Computed values

| Formula | Symmetry | Case | Theory | Remark | Formation energy [eV per atom] | lab value |
|---|---|---|---|---|---|---|
| Hf2P2S | P-3m1 | - | PET-OMat-S+D3(BJ) (machine-learned potential) | - | -0.92 | - |
| Mg4SnGeSi2N8 | P1 | - | r2SCAN+D3(BJ)-ATM | doubtful: it includes the strain energy of another functional's geometry | -1.02 | - |
| Ti2VCN2 | P-3m1 | - | PET-OMAD-S (machine-learned potential) | - | -1.39 | - |
| InBiPCl | R3m | - | PBE+D3(BJ) | - | -0.37 | - |
| Ni3AgAl6 | P-3m1 | - | MACE-MPA-0 (machine-learned potential) | - | -0.42 | - |
| PtPBr | P3m1 | - | PBE+D3(BJ) | - | -0.30 | - |
| Hf2Zr4CN5 | C2/m | - | SCAN | doubtful: it includes the strain energy of another functional's geometry | -1.87 | - |
| Co2Ag | I4/mmm | - | PBEsol | - | 0.27 | - |
| In4PN3 | P-43m | - | PBE | - | 0.14 | - |
| ordered Zr0.75Ti0.25Te2 | P2/m | - | r2SCAN+rVV10 | doubtful: it includes the strain energy of another functional's geometry | -0.96 | - |
| SnPtTe4 | C2/m | - | PBEsol | - | -0.25 | - |
| Ti3Sn | Pm-3m | - | PBE | - | -0.26 | - |
| Hf2SnS3Se3 | Cm | sheet, 1 layer | PET-OMat-S+D3(BJ) (machine-learned potential) | - | -1.03 | - |
| monoclinic tungsten diphosphide | - | - | RPBE | doubtful: it includes the strain energy of another functional's geometry | -0.31 | - |
| ordered Sn0.5Ge0.5 | P63mc | - | LDA | - | 0.04 | - |
| Ca2SeSO6 | Pmn21 | - | RPBE | doubtful: it includes the strain energy of another functional's geometry | -1.80 | - |
| InGaSeTe | R3m | - | optB88-vdW | doubtful: it includes the strain energy of another functional's geometry | -0.39 | - |
| YSc2N3 | Immm | - | PBEsol | - | -1.97 | - |
| GeHfSiN4 | Pm | - | PBE | doubtful: it includes the strain energy of another functional's geometry | -0.77 | - |
| AgRh3 | Pm-3m | - | PET-OMat-S (machine-learned potential) | - | 0.28 | - |
| TaNbAsP | Pmm2 | - | PBEsol | doubtful: it includes the strain energy of another functional's geometry | -0.85 | - |
| MnP-type PtGe | Pnma | - | PBEsol | - | -0.51 | formation enthalpy -90.79 kJ/mol (direct synthesis calorimetry) |
| ZrPtS2Se2 | Pm | - | LDA | doubtful: it includes the strain energy of another functional's geometry | -0.96 | - |
| TaAsP | C2/m | - | r2SCAN+rVV10 | doubtful: it includes the strain energy of another functional's geometry | -0.65 | - |
| MgSn2Ge3O6 | Pmm2 | - | r2SCAN+rVV10 | - | -1.43 | - |
| GeSi3O8 | Pmmm | - | PBE | - | -2.34 | - |
| PtNiAl2 | I4/mmm | - | PBEsol | - | -0.81 | - |
| 2H-WSSe | P63mc | sheet, 1 layer | PBE+D3(BJ) | - | -0.63 | - |
| zirconium ditelluride | P-3m1 | - | PET-OMAD-S (machine-learned potential) | doubtful: it includes the strain energy of another functional's geometry | -0.89 | formation enthalpy -294.1 kJ/mol (powder, 298.15 K, fluorine combustion calorimetry) |
| Ti2GeO6 | C222 | - | revPBE | doubtful: it includes the strain energy of another functional's geometry | -2.46 | - |
| Pt4SiGe3 | Pm | - | PET-OMat-S (machine-learned potential) | - | -0.51 | - |
| In2SbCl | P-6m2 | - | rev-vdW-DF2 | - | -0.25 | - |